First-principles data

chalcopyrite AgInS2 in I-42d, +1.5% biaxial strain in the (001) plane | DFT (PBEsol) | average volume per atom: 24.0 Å³ per atom; vs experiment: unstrained AgInS2 (I-42d): volume = 24.16 Å³/atom (diffraction)
Al3PtCu in R3m, at 2.5 GPa | r2SCAN meta-GGA | average volume per atom: 14.3 Å³ per atom
Ni3Ir4 in No. 139 | r2SCAN meta-GGA | average volume per atom: 12.7 Å³ per atom
PS2 in No. 164 | rev-vdW-DF2 | average volume per atom: 18.0 Å³ per atom
Ti3GaN2 in No. 194 | DFT (PBEsol) | average volume per atom: 11.5 Å³ per atom
Ca2SbPO6 in No. 63 | r2SCAN meta-GGA | average volume per atom: 15.2 Å³ per atom
UPd2Al3 in No. 191 | r2SCAN meta-GGA (remark: not the ground state) | average volume per atom: 17.7 Å³ per atom
Sb2O5 in Cmmm | SevenNet-0 (machine-learned potential) | average volume per atom: 14.1 Å³ per atom; vs experiment: Sb2O5 (C2/c): volume = 11.37 Å³/atom (diffraction)
TiS in No. 187 | DFT (PBEsol) | average volume per atom: 14.3 Å³ per atom; vs experiment: TiS (R-3m): volume = 14.86 Å³/atom (diffraction)
TaRh5 in No. 65 | HSE06 hybrid DFT | average volume per atom: 14.1 Å³ per atom
BaHfAs2O8 in No. 12 | HSE06 hybrid DFT | average volume per atom: 16.1 Å³ per atom
TiV2W in Immm | HSE12s | average volume per atom: 14.7 Å³ per atom
ordered Mg0.4Zn0.6Se in No. 44 | DFT (PBEsol) | average volume per atom: 23.8 Å³ per atom
Sr8Ir4CoCu3 in R3m | SevenNet-0 (machine-learned potential) | average volume per atom: 33.5 Å³ per atom
Cu2HgGeSe2Te2 in No. 1 | PET-MAD-S 1.6 (machine-learned potential) | average volume per atom: 26.0 Å³ per atom
Ga7NP3As3 in No. 160 | GFN1-xTB (tight binding) | average volume per atom: 21.7 Å³ per atom